Computed values

Crystal & Symmetry & System & Theory & Remark & Result & measured \\
\hline
Sn$_4$S$_5$ & No. 87 & +2.4% biaxial strain in the (110) plane & DFT-r2SCAN & - & average DOS within approximately ±0.2 eV of the Fermi level 0.390 states/eV per atom; total energy per atom referenced to zero strain 6.616 meV per atom; average in-plane stress (σ$_{xx}$ + σ$_{yy}$)/2 (tensile > 0) 1.439 GPa & - \\
Co3Ga & I4/mmm & - & DFT-HSE06 & - & computed band-gap energy 0.00 eV & - \\
YFe$_2$Zn & No. 160 & - & PET-OMat-S (machine-learned potential) & - & C$_{44}$ 31.10 GPa; Poisson's ratio from the Hill-averaged bulk and shear moduli 0.290; longitudinal sound speed in the polycrystalline material 4.476 km/s; S-wave velocity of the polycrystalline material 2.433 km/s; θ$_D$^el 312.7 K & - \\
HfSn2 & Cmcm & -2.25% biaxial strain in the (001) plane, other dimensions held & DFT-HSE06 & - & average DOS within approximately ±0.2 eV of the Fermi level 0.262 states/eV per atom; total energy per atom referenced to zero strain 15.36 meV per atom; average in-plane stress (σ$_{xx}$ + σ$_{yy}$)/2 (tensile > 0) -5.141 GPa & - \\
Sb2Se2Te & R3m & -3% uniaxial strain along [0001] & DFT (LDA) & - & total energy per atom referenced to zero strain 3.445 meV per atom; uniaxial stress σ (positive in tension) -1.382 GPa & - \\
Rb$_2$LiAlCl$_6$ & No. 225 & - & DFT-PBEsol & - & Hill-averaged shear modulus G$_H$ 15.18 GPa; Hill-averaged Young's modulus 38.30 GPa; C$_{11}$ 41.81 GPa; C$_{12}$ 19.21 GPa; C$_{44}$ 18.51 GPa & - \\
MgCd$_4$Te$_5$ & No. 119 & -3% biaxial strain in the (001) plane & DFT-r2SCAN & - & lowest ω$_{opt}$(Γ) (< 0 if imaginary) 28.01 1/cm & - \\
Co2NiSi3P6 & C2 & +2.4% biaxial strain in the (010) plane & DFT-r2SCAN & - & computed band-gap energy 0.00 eV & - \\
BaPtCuGe$_2$ & No. 119 & - & HSE03+SOC & - & computed band-gap energy 0.00 eV & - \\
In$_2$Al$_3$N$_5$ & No. 166 & at 7.5 GPa & DD-PBE0 & - & computed band-gap energy 3.75 eV & - \\
La$_4$SnGe$_3$ & No. 8 & - & DFT-PBEsol & - & average DOS within approximately ±0.4 eV of the Fermi level 0.795 states/eV per atom; Hill-averaged shear modulus G$_H$ 37.76 GPa; Hill-averaged Young's modulus 95.38 GPa; max. Γ phonon freq. (computed cell) 172.9 1/cm; enthalpy of mixing ΔH$_{mix}$ from the Cmcm end members LaSn and LaGe 22.29 meV per atom; Poisson's ratio from the Hill-averaged bulk and shear moduli 0.263 & - \\
Pb$_3$P$_4$ & No. 215 & - & DFT-r2SCAN & - & bulk modulus B 35 GPa & - \\
ScBi$_2$InO$_6$ & No. 146 & - & DFT-PBEsol & - & formation energy -1.93 eV per atom & - \\
Ba$_4$PI$_4$Br & No. 12 & +0.8% biaxial strain in the (100) plane & DFT-r2SCAN & without LO-TO splitting & highest optical phonon frequency at Γ 200 1/cm & - \\
NiAuCu$_2$ & No. 160 & - & r²SCAN+rVV10 & - & computed band-gap energy 0.00 eV & - \\
LiYPtSi & No. 216 & - & MS2 & - & hole effective mass (harmonic mean over directions) 0.274 m0 & - \\
Ti$_3$Ir$_2$NiZn$_3$ & No. 189 & on the lattice of Ti3Ir2NiAl3 & optPBE-vdW & doubtful: the average over energy may be far from the value at the Fermi level itself, and can even change the other way & average DOS within approximately ±0.2 eV of the Fermi level 0.771 states/eV per atom & - \\
AlSiCN & P3m1 & at 8 GPa & G0W0+BSE & - & refractive index n at 589 nm with electron-hole interaction 2.453 & - \\
Ga$_2$SbS$_4$ & No. 87 & - & DFT-r2SCAN & - & V/N 23.9 A^3/atom & - \\
In2B5P3As4 & R3m & - & r²SCAN+D4 & doubtful: it includes the strain energy of another functional's geometry & formation energy 0.02 eV per atom & - \\
BaZnGe & No. 194 & +0.8% biaxial strain in the (0001) plane & DFT-PBEsol & - & V/N 26.9 A^3/atom & unstrained BaZnGe (P63/mmc): volume = 27.68 Å³/atom (diffraction) \\
CsRb2InBrCl3 & Pm & - & PET-OMat-S (machine-learned potential) & doubtful: the cell and its end members may not have kept one structure & enthalpy of mixing ΔH$_{mix}$ from the P2/m end members CsRb$_2$InBr$_4$ and CsRb$_2$InCl$_4$ 4.931 meV per atom & - \\
Si$_5$C$_4$Ge & No. 82 & - & DFT (LDA) & doubtful & electron effective mass 0.24 m0 & - \\
Ga$_2$Al$_3$P$_5$ & No. 8 & on the lattice of Ga2Al3As5 & DFT-PBEsol & - & average nearest-neighbor distance 2.454 Å; mean distance d$_{avg}$ of the 4 nearest atoms from the P site 2.455 Å & - \\